Al2Cu in P-3m1; PBEsol; volume: 14.4 Å³ per atom; vs measured: Al2Cu (I4/mcm): volume 14.96 Å³/atom (diffraction)
cobalt nickel boride (CoNiB) in No. 69, (110) face, thickness t = 3.6 Å; PBEsol; magnetic moment: 0.42 Bohr magnetons per atom
ordered W0.5Mo0.5STe in No. 187, point defect Br_S, (0001) biaxial strain ε∥ = -1.6% (ordered-cell indexing), 1 of 8 sublattice sites; r2SCAN+rVV10; energy of substitution: 1.09 eV
ordered W0.75Mo0.25Se1.25S0.25Te0.5 in No. 6; PBE+D3(BJ); E_f: -0.49 eV atom⁻¹
rutile germanium(IV) oxide(110) in No. 136, thickness t = 12.5 Å; PET-OMat-S (machine-learned potential); γ_surf: 0.80 J/m2
barium calcium sulfide (BaCa2S3) in No. 164, (11-20) face, thickness t = 8.3 Å; PBEsol; calculated direct gap Eg,dir: 2.285 eV
titanium monosilicide(010) in No. 65, thickness t = 10.3 Å; LDA; DOS within ~0.2 eV of EF: 0.728 states/eV per atom
HfSTe, two-dimensional (2D) nanosheet, at an in-plane biaxial strain of +2.4%; PBEsol; EA: 4.67 eV